ilmenite-type magnesium metagermanate (R-3) / G0W0 with the Bethe-Salpeter equation (from r²SCAN) (remark: estimated for the indirect exciton, with the direct one at 6.74 eV) / theoretical G0W0+BSE optical gap: 6.61 eV [measured: MgGeO3 (Pbca): optical gap = 5.68 eV (polycrystal, 295 K, diffuse reflectance)]
Ga2MoO6 (P42/mnm) / G0W0 with the Bethe-Salpeter equation (from r²SCAN) / theoretical G0W0+BSE optical gap: 1.77 eV / lowest G₀W₀-BSE excitation energy at Q = 0: 1.77 eV / theoretical exciton binding energy included in the optical gap: 0.27 eV
TlBC4N4 (I41/a) / G0W0 with the Bethe-Salpeter equation (from r²SCAN) / theoretical G0W0+BSE optical gap: 6.57 eV / lowest G₀W₀-BSE excitation energy at Q = 0: 6.58 eV / theoretical exciton binding energy included in the optical gap: 1.47 eV
Ca2SnO4 (calcium orthostannate) (Pbam) / G0W0 with the Bethe-Salpeter equation (from r²SCAN) / theoretical G0W0+BSE optical gap: 4.87 eV / lowest G₀W₀-BSE excitation energy at Q = 0: 4.91 eV / theoretical exciton binding energy included in the optical gap: 0.36 eV [measured: band gap = 5.05 eV]
ZrGe2O6 (C2/c) / G0W0 with the Bethe-Salpeter equation (from r²SCAN) / theoretical G0W0+BSE optical gap: 6.15 eV / lowest G₀W₀-BSE excitation energy at Q = 0: 6.16 eV / theoretical exciton binding energy included in the optical gap: 0.84 eV
ErHOSe (P2_1/m) / G0W0 with the Bethe-Salpeter equation (from r²SCAN) (remark: estimated for the indirect exciton, with the direct one at 4.21 eV; 4f levels left out) / theoretical G0W0+BSE optical gap: 3.51 eV
In2O7Ti2 (C2/m) / G0W0 with the Bethe-Salpeter equation (from r²SCAN) / theoretical G0W0+BSE optical gap: 4.64 eV / lowest G₀W₀-BSE excitation energy at Q = 0: 4.64 eV / theoretical exciton binding energy included in the optical gap: 0.58 eV
C2H6N4S2 (2,5-dithiobiurea) (C2/c) / G0W0 with the Bethe-Salpeter equation (from r²SCAN) (remark: estimated for the indirect exciton, with the direct one at 4.28 eV) / theoretical G0W0+BSE optical gap: 4.13 eV
ordered Mg0.8Zn0.2O (I4/m) / G0W0 with the Bethe-Salpeter equation (from r²SCAN) (remark: estimated for the indirect exciton, with the direct one at 6.55 eV) / theoretical G0W0+BSE optical gap: 5.89 eV
F5HfTl (P2_1/c) / G0W0 with the Bethe-Salpeter equation (from r²SCAN) / theoretical G0W0+BSE optical gap: 6.84 eV / lowest G₀W₀-BSE excitation energy at Q = 0: 6.92 eV / theoretical exciton binding energy included in the optical gap: 0.92 eV
Ca2Ge3O8 (C2/m) / G0W0 with the Bethe-Salpeter equation (from r²SCAN) (remark: estimated for the indirect exciton, with the direct one at 5.72 eV) / theoretical G0W0+BSE optical gap: 5.39 eV
S2Sc2Se (Fddd) / G0W0 with the Wannier-Mott model (from r²SCAN) (remark: with the binding by the Wannier-Mott model) / theoretical G0W0+BSE optical gap: 2.01 eV / lowest G₀W₀-BSE excitation energy at Q = 0: 2.01 eV
InS6Sc3 (R3) / G0W0 with the Bethe-Salpeter equation (from r²SCAN) (remark: estimated for the indirect exciton, with the direct one at 2.93 eV) / theoretical G0W0+BSE optical gap: 2.55 eV
2H-SiC (P63mc) / G0W0 with the Wannier-Mott model (from r²SCAN) (remark: estimated for the indirect exciton, with the direct one at 5.34 eV, and with the binding by the Wannier-Mott model) / theoretical G0W0+BSE optical gap: 3.45 eV [measured: band gap = 3.2 eV (2H)]
NaGeSbO5 (C2/c) / G0W0 with the Bethe-Salpeter equation (from r²SCAN) / theoretical G0W0+BSE optical gap: 4.53 eV / lowest G₀W₀-BSE excitation energy at Q = 0: 4.53 eV / theoretical exciton binding energy included in the optical gap: 0.47 eV
AlLiSi (F-43m) / G0W0 with the Wannier-Mott model (from r²SCAN) (remark: estimated for the indirect exciton, with the direct one at 2.42 eV, and with the binding by the Wannier-Mott model) / theoretical G0W0+BSE optical gap: 0.65 eV